Calculated properties

When Hf2NbCo3 [P-3m1] is calculated with DFT-r2SCAN, the energy of formation is -0.29 eV per atom.
When cesium lithium zinc selenide (CsLiZn₂Se₃) [P222₁, No. 17] is calculated with DFT-r2SCAN, the density is 4.80 g/cm³ and the cohesive energy is 2.91 eV/atom.
We ran DFT-r2SCAN on Ti4CrSi3 [I4/mcm] and found that its net moment is 0.00 μB per atom.
We ran DFT-PBE on lithium silver magnesium sulfide (LiAgMgS₂) [Pbcn, No. 60] and found that its energy of formation is -0.94 eV per atom.
When a (112̄1)-oriented surface of La₃AgCd₃Sn₂ intermetallic [P6̄2m, No. 189] is calculated with DFT-r2SCAN, the surface energy is 0.87 J/m².
When cesium gold antimonide (CsAuSb) [P6₃/mmc, No. 194] is calculated with DFT-r2SCAN, the bulk modulus is 32 GPa.
We ran r²SCAN+U on iron oxide (FeO) [P1̄, No. 2] and found that its largest atomic moment is 3.57 μB, its magnetisation is 0.05 T, its size of the spin polarisation at Fermi level is 80 % and its lead of parallel spins over the best other order is -37 meV per magnetic atom. Measurements on FeO (Fm-3m) find an ordered moment of 4.03 μB (for Fe, for the composition Fe₀.₉₉O, at 8 K, by neutron diffraction, on a powder).
When Sr₂CoNCl₂ [Immm, No. 71] is calculated with r²SCAN+rVV10, the volume is 20.4 Å³ per atom.
When K₂GeBr₆ [Fm3̄m, No. 225] is calculated with HSE06+D3, the calculated band gap is 1.57 eV.
When zirconium tantalum nickel silicide (ZrTaNi₂Si₂) [P6̄2m, No. 189] is calculated with DFT-r2SCAN, the energy of formation is -0.73 eV per atom.
We ran DFT-r2SCAN on Th₂O₂NH [P4̄m2, No. 115] and found that its bulk modulus is 173 GPa.
We ran DFT-HSE06 on Rb₄NbSbCl₁₂ [P4/mmm, No. 123] and found that its calculated band gap is 0.20 eV.
When lithium tantalum boride (LiTa₃B₆) [Amm2, No. 38] is calculated with DFT-PBE, the density is 10.34 g/cm³, the cohesive energy is 6.92 eV/atom and the states at Fermi level is 0.52 per eV per atom.
We ran r²SCAN+rVV10 on Na2PbS2 [Pbcn] and found that its calculated least direct gap is 2.31 eV.
When cesium sulfide (Cs₂S₂) [Immm, No. 71] is calculated with r²SCAN+rVV10, the volume is 41.5 Å³ per atom. In the lab, Cs2S2 (Immm) shows a volume of 43.97 Å³/atom (diffraction).
We ran r²SCAN+rVV10, under hydrostatic pressure on Eu₂I₃Br [Pmc2₁, No. 26] and found that its bulk modulus under hydrostatic pressure is 26 GPa.
When AgNbO3 [Pbcm] is calculated with r²SCANh, the net moment is 0.00 μB per atom.
We ran DFT-r2SCAN on γ′-Fe₄C [Pm3̄m, No. 221] and found that its net moment is 2.13 μB per atom.
We ran HSE06+D3 on As₂O₃ [R3m, No. 160] and found that its net moment is 0.00 μB per atom.
We ran an optimally tuned hybrid (PBE-based, with a spin-orbit correction) on Tl₃SbS₃ [R3m, No. 160] and found that its calculated excess of the least direct gap over the band gap, by the optimally tuned hybrid is 0.25 eV.
When Ta2VCo2Si3 [Cmcm] is calculated with DFT-PBE, the volume is 13.5 Å³ per atom.
When vanadium nickel antimonide (V₂NiSb₂) [P6̄m2, No. 187] is calculated with r²SCAN+rVV10, the largest atomic moment is 2.07 μB, the magnetisation is 0.00 T, the size of the spin polarisation at Fermi level is 0.0 % and the lead of parallel spins over the best other order is -147.9 meV per magnetic atom.
We ran DFT-r2SCAN on magnesium iron carbide (MgFe₃C) [R3̄m, No. 166] and found that its net moment is 0.00 μB per atom.
We ran DFT-PBE on rhodium tin boride (Rh₃SnB) [Pm3̄m, No. 221] and found that its net moment is 0.00 μB per atom.
We ran DFT-r2SCAN on calcium iron oxide (CaFe₂O₅) [C2/c, No. 15] and found that its energy of formation is -1.90 eV per atom.
We ran DFT-PBE on barium platinum germanide (Ba₂Pt₂Ge) [C2/c, No. 15] (no spin) and found that its volume is 26.2 Å³ per atom.
We ran DFT-HSE06 on strontium iodide (SrI₂) [Pnma, No. 62] and found that its calculated band gap is 4.38 eV.
We ran DFT-r2SCAN on strontium calcium molybdenum oxide (SrCa₂MoO₆) [R3, No. 146] and found that its density is 4.38 g/cm³, its energy above competing phases is 40 meV/atom and its cohesive energy is 5.77 eV/atom.
When LaAlGeI₂ [R3m, No. 160] is calculated with r²SCAN+D4, the exfoliation energy is 13.0 meV/Å².
We ran DFT-PBE on hafnium titanium germanide (HfTi₃Ge) [I4/mmm, No. 139] and found that its density is 7.39 g/cm³, its energy above competing phases is 2 meV/atom, its cohesive energy is 5.58 eV/atom and its states at Fermi level is 1.02 per eV per atom.
When LaTiO₂N [Ima2, No. 46] (no spin) is calculated with DFT-PBE, the energy of formation is -2.69 eV per atom.
We ran r²SCAN+U on tin molybdenum fluoride (SnMoF₆) [R3̄, No. 148] (remark: the magnetic order is undecided) and found that its largest atomic moment is 1.13 μB, its magnetisation is 0.18 T and its lead of parallel spins over the best other order is 0.0 meV per magnetic atom.